First-principles data

AgGaSO [Pc, #7], ordered P1 structure with 50% unlike-atom pairs by B1WC -> median optical excitation energy 7.093 eV
YLuN2 [P-3m1], at 4 GPa by MS1 -> average volume per atom 13.7 Å3/atom
Nb2CoSb [P21/m, #11] by PBEsol+DMFT -> largest persistent d-electron local moment in the paramagnet 0.447 μ_B, maximum short-time (τ = 0) d-shell moment 1.760 μ_B, mass enhancement factor 1.475
RhNi3Al4 [P4/mmm] by PET-OMat-S (machine-learned potential) -> B_0 164 GPa
C13H16Ru [P-1, #2], pressure: 2 GPa by r2SCAN+D3(BJ)-ATM -> average volume per atom 7.5 Å3/atom [experimental value: C13H16Ru (P-1) at ambient pressure: volume 8.54 Å³/atom (100 K, diffraction)]
TaRuFeIn [F-43m, #216] by vdW-DF3-opt2 -> DOS within ~0.2 eV of E_F 0.229 states/eV per atom, average Fermi velocity 2.248 10⁵ m/s, arithmetic mean of the Voigt and Reuss shear moduli 104.5 GPa, aggregate Young's modulus Y (VRH) 271.2 GPa, elastic stiffness constant C11 351.8 GPa, elastic stiffness constant C12 159.7 GPa
MoRh3Al2 [P4/mmm, #123], under uniaxial strain of -1.5% in the [001] direction by HSE -> computed VBM–CBM gap 0.00 eV
Ga2B3As3Sb2 [Imm2, #44] by r²SCAN -> formation energy per atom 0.12 eV/atom
NdSCl [P4/nmm, #129] by SevenNet-0 (machine-learned potential) -> minimum optical phonon frequency ω_min at the Γ point (imaginary modes negative) 52.42 cm⁻¹
Cd4SnSTe2Se2 [C2/m, #12] by AM05 -> computed VBM–CBM gap 0.00 eV
Sr4Ag3Ga [Pmm2], on the lattice of Sr4Zn3Ga by r²SCAN -> computed VBM–CBM gap 0.00 eV
Hg4ZnSeTe4 [I-4m2, #119] by HSE -> computed min. direct gap 0.287 eV
Cs2RbFeF6 [I4/m, #87] by HSE -> magnetic moment per atom 0.50 μB per atom
Fe6In2SnSb [P-6m2, #187] by r²SCAN -> DOS within ~0.2 eV of E_F 0.627 states/eV per atom, electron spin polarization in an energy window around E_F -59.60 %, max. atomic spin moment m_s 2.919 μ_B
ZrSi5N8 [I-4, #82] by GFN1-xTB (tight binding) -> computed VBM–CBM gap 1.85 eV
MnNbZn6 [P4/mmm, #123] by HSE -> DOS within ~0.2 eV of E_F 0.230 states/eV per atom, electron spin polarization in an energy window around E_F -8.71 %, max. atomic spin moment m_s 4.155 μ_B
VGe2 [I4/mmm, #139] by DFT-LDA -> average volume per atom 13.9 Å3/atom
V4InAlC2 [P-6m2, #187] by PET-OMat-S (machine-learned potential) -> average volume per atom 12.8 Å3/atom
MgCd6Se5Te2 [R3m, #160] by GGA-PBEsol -> formation energy per atom -0.57 eV/atom
Ni3Ga [I4/mmm, #139] by PET-OMat-S (machine-learned potential) -> B_0 181 GPa
tetragonal YNbO4 by r²SCAN -> strong-absorption onset (α = 10 μm⁻¹) 4.764 eV, R(589 nm) 14.52 %, refractive index n (λ = 589 nm) 2.231, Im(ñ) at 589 nm 0.000, refractive index n (λ = 193 nm) 2.510, Im(ñ) at 193 nm 0.820
Hf5MoC4N2 [C2/m, #12] by r²SCAN -> average nearest-neighbor distance at the 6-coordinate Mo site 2.275 Å
Ta5WCo6 [Immm], on the lattice of Ta5WMo6 by HSEsol -> computed VBM–CBM gap 0.00 eV
NaCdCO3F [P-6m2] by BLYP -> CBM effective mass 0.42 m_e